## ordered Mg0.25Cd0.25Zn0.5S in P3m1, +2% biaxial strain in the (0001) plane, other dimensions held
PBEsol+D3(BJ) results
computed lowest direct band-gap energy E_dir: 1.478 eV

## YSc2InN4 in I4/mmm, +4.5% shear strain between [110] and [001]
DFT-r2SCAN results
computed lowest direct band-gap energy E_dir: 0.980 eV

## lithium calcium orthosilicate in P3121
HSE06@PBE results
computed lowest direct band-gap energy E_dir: 6.896 eV

## cadmium diiodide, two-dimensional (2D) nanosheet, -3% biaxial strain in its plane
PBEsol+D3 results
computed lowest direct band-gap energy E_dir: 2.677 eV

## carborundum in P3m1, +2.4% biaxial strain in the (10-10) plane
PBEsol+D3(BJ) results
computed lowest direct band-gap energy E_dir: 2.675 eV
observed: unstrained SiC (cubic, F-43m): smallest direct gap 6.0 eV (300 K)

## Cd2ZnS3 in P3m1
PBE0@PBE results
computed lowest direct band-gap energy E_dir: 2.845 eV

## Al3PAs2 in P3m1, +1.2% biaxial strain in the (0001) plane
PBE+D3(BJ) results
computed lowest direct band-gap energy E_dir: 2.026 eV

## MgZn2S2Se in Imm2
HSE06@PBE results
computed lowest direct band-gap energy E_dir: 3.151 eV

## natrite (disodium carbonate), +2.4% biaxial strain in the (001) plane
PBE0@PBE results
computed lowest direct band-gap energy E_dir: 6.416 eV

## lithium metaniobate in C2/m, -0.5% uniaxial strain along [010]
r2SCAN+rVV10 results
computed lowest direct band-gap energy E_dir: 3.999 eV
observed: unstrained LiNbO3 (R3c): smallest direct gap 3.9 eV (single crystal, 298 K, direct transition)

## cubic barium metatitanate in Pm-3m
GW (G0W0@PBE) results
computed lowest direct band-gap energy E_dir: 3.210 eV
observed: band gap 3.41 eV (thermal gap from high-temperature equilibrium conductivity (above 600 C), conductivity minimum vs PO2)

## CaH2O2, two-dimensional (2D) nanosheet
DFT-HSE06 results
computed lowest direct band-gap energy E_dir: 5.059 eV

## ordered Ge0.2Si0.8C in P3m1, on the lattice of SnSi4C5
HSE06@PBE results
computed lowest direct band-gap energy E_dir: 4.032 eV

## GaB4P5 in Cm
PBE+D3 results
computed lowest direct band-gap energy E_dir: 0.627 eV

## zinc blende cadmium(II) telluride in F-43m, +3.6% uniaxial strain along [001], other dimensions held
WC results
computed lowest direct band-gap energy E_dir: 0.498 eV
observed: unstrained CdTe (F-43m): band gap 1.44 eV

## copper monoiodide, two-dimensional (2D) nanosheet, +3% uniaxial strain in its plane, at right angles to a shortest lattice vector
GLLB-SC results
computed lowest direct band-gap energy E_dir: 4.192 eV